Simulation summary

| formula | space group | case | functional | remark | result | expt. |
|---|---|---|---|---|---|---|
| monoclinic CoBr₂ | C2/m | - | rev-vdW-DF2 | - | net moment 0.0 μB/atom | - |
| Pb3HfZr2O9 | P3m1 | -1.5% biaxial strain in the (0001) plane | SevenNet-l3i5 (machine-learned potential) | - | energy relative to the unstrained cell 5.138 meV/atom; mean in-plane stress, positive in tension -3.672 GPa | - |
| SnGe7SSe7 | Pm | +0.75% uniaxial strain along [001] | rVV10 | doubtful | mean electron mass 0.30 m_e | - |
| rhombohedral ordered ZnS₀.₅Se₀.₅ | R3m | uniaxial strain ε = -1.2% along [0001] | DFT-PBE | - | volume 22 Å³/atom | - |
| orthorhombic LiZr₂NiIn | Cmmm | - | MACE-MPA-0 (machine-learned potential) | - | energy of formation -0.2 eV/atom | - |
| trigonal MoSSe | P3̄m1 | - | DFT (LDA) | - | bulk modulus 64 GPa | - |
| orthorhombic Fe₄Co₂PtNi | Amm2 | uniaxial strain ε = -3.6% along [100] | DFT-PBEsol | - | volume 11 Å³/atom | - |
| monoclinic Sn₃GeSi₂N₈ | Pm | (001)-plane biaxial strain: +2.4%, cell clamped out of plane | DFT-PBEsol | - | mean electron mass 0.22 m_e | - |
| cubic Ba₂ZrSnO₆ | Fm3̄m | constrained to the Ba₂TiSnO₆ lattice | PBEsol+U | - | calculated band gap 4.8 eV | unstrained BaZr0.5Sn0.5O3 (alloy, Pm-3m): band gap 4.2 eV (UV-vis diffuse reflectance at room temperature) |
| rhombohedral Cr₂Te₃ | R3̄ | - | DFT (LDA) | - | volume 23 Å³/atom | Cr2Te3 (P-31c): volume 24.27 Å³/atom (diffraction) |
| B33 ZrNi | Cmcm | at 15 GPa | PW91 | - | density of states within about 0.2 eV of the Fermi level 0.684 states/eV per atom; mean Fermi velocity 3.148 10⁵ m/s | - |
| MnSe | R-3m | -1% biaxial strain in the (11-20) plane | DFT-PBEsol | - | highest zone-centre vibration of the computed cell 178.4 cm⁻¹; largest spin moment on one atom 4.031 μB; energy relative to the unstrained cell 1.611 meV/atom; mean in-plane stress, positive in tension -1.406 GPa | - |
| trigonal In₂AlAs₃ | P3m1 | - | SevenNet-l3i5+D3(BJ) (machine-learned potential) | - | bulk modulus 59 GPa | - |
| gray antimony (Sb) | - | - | PET-OMAD-S (machine-learned potential) | - | volume 30 Å³/atom | volume 30.14 Å³/atom (diffraction) |
| trigonal Ga₂AlSbAs₂ | P3m1 | -3% axial strain along [112̄0] at fixed cross-section | DFT-PBE | without LO-TO splitting | top optical phonon 364 cm-1 | - |
| cubic ScNiP | F4̄3m | - | MACE-MPA-0 (machine-learned potential) | - | longitudinal speed of sound in a polycrystal 6.792 km/s; transverse speed of sound in a polycrystal 3.695 km/s; elastic Debye temperature 497.4 K | - |